1. wurtz-stannite copper zinc silicon sulfide: HSEsol calculated band gap 2.68 eV; vs expt.: band gap 3.04 eV (orthorhombic, wurtzite-derived)
2. Mg2Si in Fm-3m: HSEsol calculated band gap 0.50 eV; vs expt.: band gap 0.77 eV (antifluorite, 0 K)
3. aragonite calcium carbonate in Pnma: PBE+D3 calculated band gap 4.23 eV
4. Ba3ThSe7 in Imm2: r2SCAN calculated band gap 1.26 eV
5. half-Heusler ZrCoSb: r²SCANh calculated band gap 1.71 eV
6. KInSe2 in C2/c, on the r2SCAN+rVV10 structure: HSE06 with spin-orbit coupling calculated band gap 2.41 eV; vs expt.: KInSe2 (C2/c): optical gap 2.71 eV (at an unstated temperature, from a Tauc plot of absorption, on a film)
7. enargite-type copper thiophosphate, on the r2SCAN structure: HSE06 with spin-orbit coupling calculated band gap 2.24 eV
8. claudetite (As2O3) in P21/c, on the r2SCAN+rVV10 structure: GLLB-SC calculated band gap 5.99 eV; vs expt.: band gap 4.0 eV (monoclinic)